Calculated properties

At the r²SCAN level, Pb2TiSnO6 [#25] (uniaxial strain ε = +0.5% along [100]) shows a volume of 13.3 Å³/atom.
At the GGA-PBE level, SnGe3O4 [#65] shows a volume of 14.3 Å³/atom.
According to GGA-PBE, KRbCr2O3 [#166] (at 3 GPa) has a volume of 21.2 Å³/atom.
At the r²SCAN level, Al2NP [#156] shows a volume of 14.9 Å³/atom.
At the GGA-PBE level, La4S5O [#8] shows a volume of 25.8 Å³/atom.
At the CHGNet 0.3.0 (machine-learned potential) level, Heusler Ni2MnSn [#225] shows a volume of 13.7 Å³/atom. Experimentally, it has a volume of 13.91 Å³/atom (diffraction).
At the r2SCAN+rVV10 level, InB2N3 [Fmm2] shows a volume of 10.8 Å³/atom.
According to DFT-LDA, Ag3SBr [R3] has a volume of 20.5 Å³/atom.
According to PET-OMat-S (machine-learned potential), TiSiO4 [#65] (under biaxial strain of -2.25% in the (010) plane) has a volume of 9.0 Å³/atom.
At the GGA-PBEsol level, Si5Ge3Sn2 [#160] (uniaxial strain ε = -2.4% along [0001]) shows a volume of 23.1 Å³/atom.
At the GGA-PBEsol level, PtNiGeSi [Pmn21] (+0.8% uniaxial strain along [001]) shows a volume of 14.1 Å³/atom.
At the PET-OMat-S+D3(BJ) (machine-learned potential) level, TiVO3 [R3c] shows a volume of 10.7 Å³/atom.
According to SevenNet-0 (machine-learned potential), LaRu2Ge2 [I4/mmm] has a volume of 19.2 Å³/atom.
According to r²SCAN, Ta5NbN6 [#8] has a volume of 11.4 Å³/atom.
According to GGA-PBE, Ge3N2 [R-3m] has a volume of 13.0 Å³/atom.
According to MS2, YHF2 [#123] has a volume of 20.0 Å³/atom.
According to GGA-PBEsol, Cs2SnGeBr3Cl3 [Pmmm] (+1.5% biaxial strain in the (001) plane) has a volume of 33.8 Å³/atom.
At the EAM (force field) level, Cu3Al [P63/mmc] shows a volume of 11.6 Å³/atom.
At the PET-MAD-S 1.6 (machine-learned potential) level, SnGeSi4 [#44] (under biaxial strain of +1% in the (001) plane) shows a volume of 23.1 Å³/atom.
At the WC level, GaAl2P3 [P3m1] shows a volume of 20.7 Å³/atom.
At the vdW-DF level, Ba2CaWO6 [#87] (under biaxial strain of -1.5% in the (110) plane) shows a volume of 15.4 Å³/atom. In the lab, unstrained Ba2CaWO6 (I4/m) shows a volume of 14.76 Å³/atom (diffraction).
At the GGA-PBE level, CuPt-ordered GaAlAs2 [#160] (under biaxial strain of +1.2% in the (0001) plane) shows a volume of 24.1 Å³/atom.
According to r²SCAN, AgBiO2 [#99] has a volume of 15.5 Å³/atom.
At the DFT-LDA level, BaSrHfTiO6 [#25] shows a volume of 12.9 Å³/atom.